| compound | space group | system | method | result | observed |
|---|---|---|---|---|---|
| SnGe2SiO8 | C2/m | - | HSE06@PBE | theoretical widest gap near the Fermi level 3.718 eV; theoretical gap between filled and empty levels 3.718 eV | - |
| Cd2HgSeTe2 | P3m1 | zinc substitutional on cadmium (Zn_Cd) (next to 1 Se and 3 Te), 1 in 8 | HSE | theoretical widest gap near the Fermi level 0.427 eV; theoretical gap between filled and empty levels 0.427 eV | - |
| fergusonite YNbO4 | C2/c | N substituting for O (4-fold site), 12.5% N | HSE06@PBE | theoretical widest gap near the Fermi level 2.646 eV; theoretical gap between filled and empty levels 1.664 eV; net spin moment of the cell 1 μB; largest spin moment on one atom 0.247 μB | undoped YNbO4 (C2/c): band gap 4.1 eV (powder, absorption edge and luminescence excitation) |
| MgZnO2 | Cm | neutral vacancy on the magnesium sublattice (V_Mg) (site 3 of 4), 32-atom cell | PBE0+D4 | theoretical widest gap near the Fermi level 2.184 eV; theoretical gap between filled and empty levels 1.089 eV; net spin moment of the cell 2 μB; largest spin moment on one atom 0.543 μB | MgZnO2 (alloy, P63mc): band gap 4.5 eV (film) |
| tetragonal rutile SnO2 | - | neutral fluorine in an interstitial position (F_i), 24-atom cell | r2SCAN+rVV10 | theoretical widest gap near the Fermi level 0.871 eV; theoretical gap between filled and empty levels 0.871 eV | undoped SnO2 (rutile, P42/mnm): band gap 3.5 eV |
| GeSi7 | Cm | Al substituting for Si (site 4 of 7), 2.38% Al | GGA-PBEsol | theoretical widest gap near the Fermi level 0.386 eV; theoretical gap between filled and empty levels 0.000 eV | - |
| GeAsSe | - | neutral vacancy on the selenium sublattice (V_Se) in a sheet, 24-atom cell | HSEsol | theoretical widest gap near the Fermi level 1.970 eV; theoretical gap between filled and empty levels 1.970 eV | - |
| Mg3AsSb | Pm | - | LDA | theoretical widest gap near the Fermi level 0.344 eV; theoretical gap between filled and empty levels 0.344 eV | - |